Calculated properties

The point defect O$_\text{B}$ in Ru$_3$TbB$_2$ (No. 191) (16.7% O-doped) was studied in DFT-r2SCAN, where its density of states within about 0.4 eV of the Fermi energy equals 0.705 states/eV per atom, its degree of spin polarisation around E$_F$ equals -11.90 %, its M$_{tot}$ per cell equals 17.53 Bohr magnetons and its maximum atom-resolved spin moment equals 5.880 Bohr magnetons.

ordered PbSe$_{0.75}$Te$_{0.25}$ (No. 44) was studied in DFT-HSE06 (remark: doubtful: it includes the strain energy of another functional's geometry), where its formation energy from the elements equals -0.5 eV per atom.

Within optB88-vdW, Zn substituting for Pt in ThPt4Ge12 (Im-3) (1 in 8) is found to have a density of states within about 0.4 eV of the Fermi energy of 0.388 states/eV per atom.

The neutral point defect Pd$_\text{Te}$ in AuPd$_2$Te$_6$ (No. 162) (27-site supercell) was studied in DFT (LDA) (remark: doubtful: the cells may differ in a second way, such as a distortion that only some of them made, so their differences needn't come from the stated change), where its density of states within about 0.4 eV of the Fermi energy equals 0.472 states/eV per atom.

Ru$_2$Os$_3$CrV$_6$ (No. 71) was studied in DFT-HSE06, where its theoretical band gap equals 0.0 eV.

LiRbH$_2$Br$_3$Cl (No. 1) was studied in DFT-PBEsol, where its formation energy from the elements equals -1.1 eV per atom.

Within DFT-HSE06, the (110) surface of Ta2MoMn (P4/mmm) (6.6 Å film) is found to have a magnetic moment per atom of 0.6 μ_B/atom.

Within r²SCAN+rVV10, the (100) surface of Sr3As2 (Immm) (9.1 Å film) is found to have a γ$_{surf}$ of 0.8 J/m².

Within DFT-PBEsol, the neutral point defect V$_\text{Ba}$ in Ga$_4$Zn$_3$PdBa$_2$ (No. 115) (30-site supercell) is found to have a density of states within about 0.4 eV of the Fermi energy of 0.469 states/eV per atom.

Within BLYP, Al$_5$Ni$_2$Rh$_2$Ir (No. 160) is found to have a density of states within about 0.4 eV of the Fermi energy of 0.409 states/eV per atom.

A (101)-oriented surface of CuAu-type IrNb (11.4 Å thick film) was studied in MS-B86bl (remark: doubtful: the cells may differ in a second way, such as a distortion that only some of them made, so their differences needn't come from the stated change), where its density of states within about 0.2 eV of the Fermi energy equals 0.612 states/eV per atom.

A (110)-oriented surface of Zn$_2$MnN$_3$ (No. 36) (9.4 Å thick film) was studied in DFT-r2SCAN (remark: not the ground state; doubtful: the result may have an error that comes from the set-up or the analysis), where its maximum atom-resolved spin moment equals 1.813 Bohr magnetons.

Within PBEsol+D3(BJ), the point defect Sb$_\text{As}$ (next to 4 In) in Ga$_2$In$_5$P$_5$As$_2$ (No. 44) (substituted fraction x = 1/4) (remark: doubtful: it includes the strain energy of another functional's geometry) is found to have an energy of substitution of 0.6 eV.

A (010)-oriented surface of Pd$_3$Te$_2$ (No. 72) (5.5 Å thick film) was studied in PET-OMat-S (machine-learned potential), where its γ$_{surf}$ equals 0.3 J/m².

Within PET-MAD-S 1.6 (machine-learned potential), Ba$_2$CP$_2$Br$_2$ (No. 12) is found to have a formation energy from the elements of -1.4 eV per atom.

Within HSE06+D3(BJ), MoTa$_2$S$_5$Se (No. 8) is found to have a density of states within about 0.4 eV of the Fermi energy of 0.437 states/eV per atom.

Within DFT-PBEsol, Pt$_7$Ti (No. 139) is found to have a formation energy from the elements of -0.5 eV per atom.

InCuSrS$_3$ (No. 11) was studied in DFT-r2SCAN, where its length of lattice vector a equals 8.118 Å, its unit cell dimension b equals 3.915 Å, its lattice parameter c equals 8.476 Å, its mass density equals 4.607 g cm⁻³, its mean NN distance equals 2.540 Å and its β (conventional cell) equals 104.3 °.

Within DFT-PBEsol, a film with its surfaces parallel to the (110) planes of NiK$_2$O$_2$ (thickness ≈ 11 Å, Mn substituted for the outermost Ni) is found to have a mean NN distance of 2.070 Å, a z$_{max}$ − z$_{min}$ of the atomic positions of 8.529 Å and a shortest interatomic distance between a substituted site and the remainder of the film of 1.774 Å.

The point defect S$_\text{N}$ in FeTi$_3$N (No. 63) (substituted fraction x = 1/6) was studied in DFT-r2SCAN, where its density of states within about 0.4 eV of the Fermi energy equals 0.624 states/eV per atom.

In experiments on MoTe2 (P63/mmc), the electron affinity is 4.14 eV (film, 5.6 nm, UPS valence edge combined with the Tauc gap). Within HSE12, a sheet of MoTe2 (P-6m2) (2 layers) is found to have an electron affinity χ of 3.6 eV.

Within DFT-PBEsol, Pt$_2$ZrScLa (No. 22) is found to have an elastic-constant Debye temperature T$_D$ of 204.6 K.

When Co2Ta (Fd-3m) is measured, a = 6.759 Å (MgCu2 type (C15), X-ray diffraction). Within DFT-r2SCAN, C15 Co$_2$Ta is found to have a length of lattice vector a of 6.754 Å.

P substituting for V (site 2 of 3) in Ba5V5O14 (P-3m1) (1 in 5) was studied in DFT-PBEsol (remark: doubtful), where its energy of substitution equals 2.6 eV.

Within PET-OMat-S (machine-learned potential), the (100) surface of Hf4VN4 (I4/m) (6.9 Å film) is found to have a γ$_{surf}$ of 1.7 J/m².

Within DFT (LDA), AgLa$_2$Si$_2$ (No. 127) is found to have a density of states within about 0.4 eV of the Fermi energy of 0.597 states/eV per atom.

The (100) surface of Zr2AlSi2 (Immm) (7.7 Å film) was studied in DFT (LDA), where its density of states within about 0.2 eV of the Fermi energy equals 0.569 states/eV per atom.

A (010)-oriented surface of RhAsTe (No. 29) (12.3 Å thick film) was studied in BEEF-vdW (remark: doubtful: it includes the strain energy of another functional's geometry), where its γ$_{surf}$ equals 0.7 J/m².

A (100)-oriented surface of Nb$_6$Ta (No. 139) (6.5 Å thick film) was studied in DFT-r2SCAN (remark: doubtful: the cells may differ in a second way, such as a distortion that only some of them made, so their differences needn't come from the stated change), where its workfunction equals 3.7 eV.

Within EAM (force field), Cu$_3$Ag$_7$ (No. 123) (remark: without LO-TO splitting) is found to have a highest-frequency Γ mode without LO–TO splitting of 232 cm^-1.

A (110)-oriented surface of Au$_2$Cs$_3$Br (No. 123) (8.9 Å thick film) was studied in DFT-r2SCAN, where its ionisation energy equals 4.2 eV.

The (100) surface of beta-MoGe2 (I4/mmm) (8.2 Å film) was studied in DFT-PBEsol, where its γ$_{surf}$ equals 2.2 J/m².